compound  symmetry  system  experiment  functional  remark  result
Ti₅SiO₁₂  P1  -  -  GGA-PBEsol  -  volume per atom 17.7 Å^3/atom
LaPdSb₂  P4/nmm  -  -  GGA-PBEsol  -  formation enthalpy -0.91 eV/atom
Cd4HgSe2Te3  R3m  (010) surface, 4.5 Å film  -  r²SCAN  -  surface energy 0.22 J m⁻²
Nb₂FePtSn₂  I-42d  neutral Nb vacancy defect, 24-atom cell  -  HSE  -  calculated energy gap between occupied and unoccupied states 0.000 eV; total spin moment per cell 5 Bohr magnetons; maximum local spin moment 2.641 Bohr magnetons
NbNi₂Al  P6₃/mmc  neutral Ni antisite on the Nb site, 32-atom cell  -  r2SCAN+rVV10  -  electronic density of states near the Fermi level (within about 0.4 eV) 0.586 states/eV per atom
Mg4LaY  F-43m  In substituting for Mg, 1 in 32  -  HSE  -  electronic density of states near the Fermi level (within about 0.4 eV) 0.797 states/eV per atom
Ca₂AgTeO₆  P1  neutral Ag self-interstitial, 30-atom cell  -  GGA-PBEsol  -  electronic density of states near the Fermi level (within about 0.4 eV) 0.229 states/eV per atom
Fr₂ZnF₅  P4/mmm  -  -  SCAN+rVV10  -  electronic density of states near the Fermi level (within about 0.4 eV) 0.590 states/eV per atom
MgYAuAg(110)  F-43m  9.7 Å film  -  HSE  doubtful  electronic density of states near the Fermi level (within about 0.2 eV) 0.618 states/eV per atom
VCr₅(010)  Cmmm  6.0 Å film  -  LDA  -  electronic density of states near the Fermi level (within about 0.2 eV) 1.274 states/eV per atom
Nb₂AsP  C2  -  -  HSE  doubtful: the k-points may have missed a band edge, or a crossing of bands  calculated widest gap in the density of states around EF 0.291 eV; calculated energy gap between occupied and unoccupied states 0.291 eV
TaAs  I41md  Cd substituting for Ta, 1 in 18  -  r²SCAN  -  calculated energy gap between occupied and unoccupied states 0.000 eV
KCuH₂  I-42d  Mg-on-Cu substitution, 1 in 8  -  r²SCAN  -  a-axis lattice constant 5.331 Å; c 7.823 Å; ⟨d⟩ from the doped site to its 4 NNs 1.893 Å; relative change in volume per atom 4.241 %
CaAg2SnS4  I-42m  -  -  GGA-PBEsol  -  calculated bandgap 0.91 eV
HfTaN(100)  P4/nmm  6.5 Å film  -  r2SCAN+D3(BJ)+SOC  -  electronic density of states near the Fermi level (within about 0.2 eV) 0.639 states/eV per atom
Hf₇TiC₆N₂  Cm  B-on-N substitution (site 2 of 2), 1 in 4  -  OFR2  -  electronic density of states near the Fermi level (within about 0.4 eV) 0.152 states/eV per atom
D03 Fe₃Ge  -  -  Fe3Ge (Pm-3m): ordered moment 2.2 μB (for Fe, by magnetisation measurements)  BEEF-vdW  -  electronic density of states near the Fermi level (within about 0.2 eV) 0.778 states/eV per atom; Fermi-surface average of vF 2.908 10⁵ m/s; spin polarization near the Fermi level -22.95 %; maximum local spin moment 2.539 Bohr magnetons
Al₃Ga₅P₂Sb₆  Pm  -  -  GGA-PBEsol  -  formation enthalpy -0.14 eV/atom
Co₄Pd₃Pt  Cm  -  -  GGA-PBEsol  -  mean Pt–neighbor distance (13 nearest neighbors) 2.685 Å; mean Pd–neighbor distance (13 nearest neighbors) 2.685 Å
LaVN₂  P3₁  O-on-N substitution, 1 in 18  -  GGA-PBEsol  -  electronic density of states near the Fermi level (within about 0.4 eV) 0.638 states/eV per atom
CaPb₂O₂Cl₂  C2/m  2D slab, 1 layer  -  r2SCAN+rVV10  -  cleaving energy 0.33 J m⁻²
SnGeTe₂(100)  Fdd2  19.4 Å film  -  HISS+SOC  -  calculated bandgap 0.57 eV
Zr4TeSe3  Pmm2  -  -  HSE  -  aggregate shear-wave velocity VS 3.214 km/s; Debye temperature ΘD from the average sound velocity 387.0 K
SrCuAs  I4₁md  Ag-on-Sr substitution, 1 in 10  -  HSE  -  ΔE_sub 3.43 eV